Calculations on ZrSn3S7Se [P3m1, no. 156] with r2SCAN+D3(BJ) yield a lattice parameter a of 3.684 Å, a c-axis length of 23.81 Å, a mass per unit volume of 4.455 g cm⁻³, an average nearest-neighbor distance ⟨d_NN⟩ of 2.582 Å, a d_min(Zr–first shell) of 2.565 Å and a d_max from Zr to its first coordination shell of 2.567 Å.

With DFT-PBEsol, we obtain for SnSi3 [R3m, no. 160] a lattice parameter a of 4.034 Å, a c-axis length of 39.73 Å, a mass per unit volume of 3.613 g cm⁻³, an average nearest-neighbor distance ⟨d_NN⟩ of 2.426 Å and a mean nearest-neighbour (NN) distance of silicon for a coordination number of 4 of 2.455 Å.

Calculations on PbSi3CGe3 [Amm2, no. 38] (+1.5% isotropic strain within the (010) plane) with DFT-r2SCAN yield a lattice parameter a of 3.734 Å, a b lattice parameter of 8.197 Å, a c-axis length of 10.24 Å, a mass per unit volume of 5.522 g cm⁻³, an average nearest-neighbor distance ⟨d_NN⟩ of 2.252 Å and a d_min(Si–first shell) of 1.947 Å.

Calculations on GeSbSe3 [R-3, no. 148] with rVV10 yield a lattice parameter a of 6.928 Å, a c-axis length of 19.97 Å, a mass per unit volume of 5.177 g cm⁻³ and an average nearest-neighbor distance ⟨d_NN⟩ of 2.541 Å.

Calculations on ZrSe3 [P21/m] (-2% uniaxial strain along [010]) with r2SCAN+D3(BJ) yield a lattice parameter a of 5.444 Å, a b lattice parameter of 3.684 Å, a c-axis length of 9.533 Å, a mass per unit volume of 5.748 g cm⁻³, an average nearest-neighbor distance ⟨d_NN⟩ of 2.534 Å and a d_min(Se–first shell) of 2.347 Å. As measured, ZrSe3 (P21/m) has a = 5.411, b = 3.749, c = 9.44 Å (on the paper's own axes).

Calculations on Zr3Ti3Te4 [Amm2, no. 38] with r2SCAN+D3(BJ) yield a lattice parameter a of 5.105 Å, a b lattice parameter of 5.105 Å, a c-axis length of 18.12 Å, a mass per unit volume of 6.521 g cm⁻³, an average nearest-neighbor distance ⟨d_NN⟩ of 2.863 Å and a d_min(Ti–first shell) of 2.832 Å.

With DFT-HSE06, we obtain for Al2InGa2As5 [Cm, no. 8] (-2.4% isotropic strain within the (010) plane) a lattice parameter a of 20.68 Å, a b lattice parameter of 4.136 Å, a c-axis length of 5.627 Å, a mass per unit volume of 4.895 g cm⁻³, an average nearest-neighbor distance ⟨d_NN⟩ of 2.437 Å and a d_min(In–first shell) of 2.581 Å.

Calculations on γ-indium monoselenide [R3m, no. 160] (uniaxial strain ∥ [1-100]: +1.5%) with r2SCAN+D3(BJ) yield a lattice parameter a of 4.064 Å, a c-axis length of 25.20 Å, a mass per unit volume of 5.407 g cm⁻³, an average nearest-neighbor distance ⟨d_NN⟩ of 2.647 Å, a d_min(In–first shell) of 2.647 Å and a d_max from In to its first coordination shell of 2.788 Å. Measurements on unstrained InSe (rhombohedral, R3m) find a density of 5.53 g/cm³. Measurements on unstrained InSe (γ-3R, R3m) find a = 4, c = 24.946 Å (single crystal).

With HSE06+D3, we obtain for SbNS2Cl6 [Immm, no. 71] (pressure: 2 GPa) a lattice parameter a of 6.875 Å, a b lattice parameter of 7.738 Å, a c-axis length of 8.955 Å, a mass per unit volume of 2.876 g cm⁻³, an average nearest-neighbor distance ⟨d_NN⟩ of 2.097 Å and a d_min(S–first shell) of 1.473 Å. As measured, SbNS2Cl6 (Immm) has a = 7.07, b = 7.976, c = 9.299 Å (diffraction, on the paper's own axes).

With DFT-r2SCAN, we obtain for Y2Ir3Ga [R-3m, no. 166] a lattice parameter a of 5.548 Å, a c-axis length of 12.05 Å, a mass per unit volume of 12.78 g cm⁻³ and an average nearest-neighbor distance ⟨d_NN⟩ of 2.699 Å.

With DFT-r2SCAN, we obtain for TaRh5 [Cmmm, no. 65] a lattice parameter a of 3.849 Å, a b lattice parameter of 11.50 Å, a c-axis length of 3.861 Å, a mass per unit volume of 13.51 g cm⁻³ and an average nearest-neighbor distance ⟨d_NN⟩ of 2.688 Å.

With HSE06+D3, we obtain for HgI2 [Cmc21] (at 2 GPa) a lattice parameter a of 4.363 Å, a b lattice parameter of 7.410 Å, a c-axis length of 13.27 Å, a mass per unit volume of 7.037 g cm⁻³, an average nearest-neighbor distance ⟨d_NN⟩ of 2.657 Å and a d_min(I–first shell) of 2.657 Å. Experiment gives HgI2 (Cmc21) a = 4.734, b = 7.408, c = 13.943 Å (diffraction, on the paper's own axes). Experiment gives HgI2 (β (yellow, orthorhombic), Cmc21) at ambient pressure a density of 6.094 g/cm³.

With DFT-HSE06, we obtain for InGaBP3 [P3m1, no. 156] (-0.5% isotropic strain within the (0001) plane) a lattice parameter a of 3.724 Å, a c-axis length of 9.406 Å, a mass per unit volume of 4.238 g cm⁻³, an average nearest-neighbor distance ⟨d_NN⟩ of 2.198 Å, a d_min(In–first shell) of 2.433 Å and a d_max from In to its first coordination shell of 2.508 Å.

Calculations on sodium peroxide [P63/mmc, no. 194] (pressure: 4.5 GPa) with DFT-r2SCAN yield a lattice parameter a of 3.616 Å, a c-axis length of 7.986 Å, a mass per unit volume of 2.864 g cm⁻³, an average nearest-neighbor distance ⟨d_NN⟩ of 1.933 Å, a d_min(O–first shell) of 1.543 Å and a d_max from O to its first coordination shell of 1.543 Å. When NaO (hexagonal, P-62m) at ambient pressure is measured, the density is 2.6 g/cm³.

Calculations on MgCuAl [P-62m, no. 189] with DFT-r2SCAN yield a lattice parameter a of 6.493 Å, a c-axis length of 3.975 Å, a mass per unit volume of 3.942 g cm⁻³ and an average nearest-neighbor distance ⟨d_NN⟩ of 2.579 Å.

Calculations on europium dicarbide [I4/mmm, no. 139] (+3% isotropic strain within the (001) plane) with DFT-PBEsol yield a lattice parameter a of 3.924 Å, a c-axis length of 6.418 Å, a mass per unit volume of 5.916 g cm⁻³, an average nearest-neighbor distance ⟨d_NN⟩ of 1.708 Å, a d_min(Eu–first shell) of 2.571 Å and a d_max from Eu to its first coordination shell of 2.847 Å.